{"compound": "orthorhombic MoBrCl3", "space_group": "Immm, orthorhombic", "method": "HSEsol", "computed E_gap [eV]": 1.1}
{"compound": "orthorhombic BaMgHgAs2", "space_group": "Pnma, orthorhombic", "method": "hybrid DFT (HSE06)", "computed E_gap [eV]": 1.0}
{"compound": "orthorhombic CaIr3Ge2", "space_group": "Imma, orthorhombic", "method": "DFT (r2SCAN)", "computed E_gap [eV]": 0.0}
{"compound": "monoclinic CaNiO3", "space_group": "C2/c, monoclinic", "system": "without spin polarization", "method": "r2SCAN+U", "computed E_gap [eV]": 1.8}
{"compound": "orthorhombic CaLaFeH5", "space_group": "Imm2, orthorhombic", "method": "hybrid DFT (HSE06)", "computed E_gap [eV]": 0.7}
{"compound": "orthorhombic IrGe", "space_group": "Pnma, orthorhombic", "method": "DFT (PBE)", "computed E_gap [eV]": 0.0, "experiment": "band gap 0 eV (B13, MnP type, a metal, no gap)"}
{"compound": "monoclinic Cs3ZnP2H", "space_group": "Cm, monoclinic", "system": "start: HSE06", "method": "GW (G0W0@HSE06)", "computed E_gap [eV]": 2.7}
{"compound": "rhombohedral Lu3O4I", "space_group": "R-3m, rhombohedral", "method": "hybrid DFT (HSE06)", "computed E_gap [eV]": 3.5}
{"compound": "trigonal Ca3PdBr4", "space_group": "P-3m1, trigonal", "system": "start: r²SCAN", "method": "GW (G0W0@r2SCAN)", "computed E_gap [eV]": 1.8}
{"compound": "tetragonal SrTiN2", "space_group": "P4/nmm, tetragonal", "method": "DD-r2SCANH with spin-orbit coupling", "computed E_gap [eV]": 2.1, "experiment": "band gap 1.63 eV (polycrystal, optical absorption edge)"}
{"compound": "orthorhombic Mg3TeS2", "space_group": "Cmc21, orthorhombic", "method": "hybrid DFT (HSE06)", "computed E_gap [eV]": 3.8}
{"compound": "Lu2Co9Pt7", "space_group": "P4/mmm", "method": "DFT (PBEsol)", "computed E_gap [eV]": 0.0}
{"compound": "rhombohedral SnP7", "space_group": "R-3, rhombohedral", "method": "an optimally tuned hybrid with spin-orbit coupling", "computed E_gap [eV]": 2.4}
{"compound": "tetragonal NaLaO2", "space_group": "I41/amd, tetragonal", "method": "DD-r2SCANH with spin-orbit coupling", "computed E_gap [eV]": 5.8}
{"compound": "aragonite CaCO3", "method": "DFT (PBE)", "computed E_gap [eV]": 4.2}
{"compound": "LuSCl", "space_group": "Pmmn", "method": "rev-vdW-DF2", "computed E_gap [eV]": 2.7}
{"compound": "CsGaCl4", "space_group": "I-4", "method": "hybrid DFT (HSE06)", "computed E_gap [eV]": 6.2}
{"compound": "orthorhombic RhBi3", "space_group": "Pnma, orthorhombic", "method": "hybrid DFT (HSE06)", "computed E_gap [eV]": 0.0, "experiment": "band gap 0 eV (NiB3 type, orthorhombic, a metal, no gap)"}
{"compound": "cubic Ra2YNbO6", "space_group": "Fm-3m, cubic", "method": "r2SCANh", "computed E_gap [eV]": 4.3}
{"compound": "orthorhombic BaLu2O4", "space_group": "Pnma, orthorhombic", "method": "DD-r2SCANH with spin-orbit coupling", "computed E_gap [eV]": 5.7}
{"compound": "monoclinic LuHfTaO6", "space_group": "Cc, monoclinic", "method": "GW (G0W0@r2SCAN)", "computed E_gap [eV]": 6.0}
{"compound": "rhombohedral Y3Mg2N4Cl", "space_group": "R-3m, rhombohedral", "method": "DD-r2SCANH with spin-orbit coupling", "computed E_gap [eV]": 2.2}
{"compound": "orthorhombic HgAlF5", "space_group": "Immm, orthorhombic", "method": "hybrid DFT (HSE06)", "computed E_gap [eV]": 4.9}
{"compound": "Ti2Cu2In", "space_group": "P4/mbm", "method": "DFT (r2SCAN)", "computed E_gap [eV]": 0.0}
{"compound": "La3WN5", "space_group": "I4/mcm", "method": "hybrid DFT (HSE06)", "computed E_gap [eV]": 1.6}
{"compound": "LiC3I", "space_group": "P-3", "method": "hybrid DFT (HSE06)", "computed E_gap [eV]": 0.0}
{"compound": "triclinic Na4Fe5O10", "space_group": "P-1, triclinic", "method": "r2SCAN+U", "computed E_gap [eV]": 0.6}
{"compound": "tetragonal CsBe4SbAs2", "space_group": "P4/mmm, tetragonal", "method": "hybrid DFT (HSE06)", "computed E_gap [eV]": 0.5}
{"compound": "orthorhombic Na4LiAu3O4", "space_group": "Pmn21, orthorhombic", "method": "r2SCANh", "computed E_gap [eV]": 2.6}
{"compound": "Rb3Mg2HgBi3", "space_group": "Pmmn", "method": "hybrid DFT (HSE06)", "computed E_gap [eV]": 0.3}
{"compound": "trigonal LiCdCrF6", "space_group": "P-31c, trigonal", "method": "r2SCAN+U", "computed E_gap [eV]": 3.9}
{"compound": "triclinic (C2H8N)2(Br2)Br2", "space_group": "P-1, triclinic", "method": "r2SCAN+D4", "computed E_gap [eV]": 2.4}